Calculated properties

Compound; Symmetry; System; Method; Remark; Result; lab value
Ruddlesden-Popper Ba2SnO4; I4/mmm; -; DFT (LDA); -; calculated band gap E_g 2.6 eV; -
TiWNb5Ru7; Amm2; -; PET-OMat-S (machine-learned potential); -; V/N 16 Å³ per atom; -
K2PdBr4; P4/mmm; -; RPBE; doubtful; orientationally averaged effective hole mass (harmonic average) 5.342 m₀; -
Ga2AlAsSb2; Imm2; (001) in-plane biaxial strain of -1%; DFT (PBE); doubtful: the gap is so narrow that the bands may be crossed or inverted; calculated direct band gap 0.117 eV; -
TiPtSe2Te2; -; sheet, +1% uniaxial strain along a shortest lattice vector; DFT (PBEsol); -; "DOS within ~0.2 eV of E_F 0.334 states/eV per atom; energy difference ΔE with respect to the unstrained lattice 0.392 meV atom⁻¹; uniaxial stress as force per unit width (positive for tension) 0.451 N/m"; -
fluorite-type PtGa2; Fm-3m; +0.8% biaxial strain in the (001) plane; SevenNet-0 (machine-learned potential); -; lowest optical phonon frequency at Γ (imaginary shown as negative) 132.5 cm^-1; -
YScGaN3; P3m1; -; DFT (LDA); -; average electronic part of the relative permittivity 9.914; -
ordered CdSe0.5Te0.5; Pmn21; under +4.5% shear between [001] and [100]; Stillinger-Weber (force field); -; "energy difference ΔE with respect to the unstrained lattice 4.323 meV atom⁻¹; shear stress τ 0.996 GPa"; -
RuFe2Pt; P4/mmm; +1.6% uniaxial strain along [110]; WC; -; "DOS within ~0.4 eV of E_F 0.988 states/eV per atom; max. atomic spin moment m_s 2.573 Bohr magnetons"; -
ZnSe; -; (001) in-plane biaxial strain of +1.2%; WC; -; m_e* 0.09 m₀; unstrained ZnSe (F-43m): electron mass 0.16 m_e (zone-centre band edge, estimated for 0 K)
Sn2GeSi3N8; Pm; (001) in-plane biaxial strain of +1%; DFT (PBE); -; calculated direct band gap 2.036 eV; -
K2PbSiTe4; C2/m; (001) in-plane biaxial strain of +1.5%; DFT (PBE); -; "lattice parameter along the a axis 17.09 Å; lattice constant b 4.279 Å; cell parameter along the c axis 7.810 Å; ρ_calc 4.892 g cm⁻³; average distance from each atom to its closest neighbor 3.057 Å; minimum distance from Te to its nearest neighbors 2.784 Å"; -
Zr3Si3N8; R3; -; DFT (PBEsol); -; m_e* 1.05 m₀; -
Ta3W2C5; I4/mmm; -0.8% biaxial strain in the (001) plane; DFT (r2SCAN); -; calculated band gap E_g 0.0 eV; -
BiSbS3; -; atomically thin sheet; DFT (PBEsol); -; E_vac − E_CBM 4.9 eV; -
Cs2PtI6; Fm-3m; +0.8% biaxial strain in the (111) plane; r2SCAN+rVV10; -; V/N 41 Å³ per atom; unstrained Cs2PtI6 (Fm-3m): volume 40.73 Å³/atom (diffraction)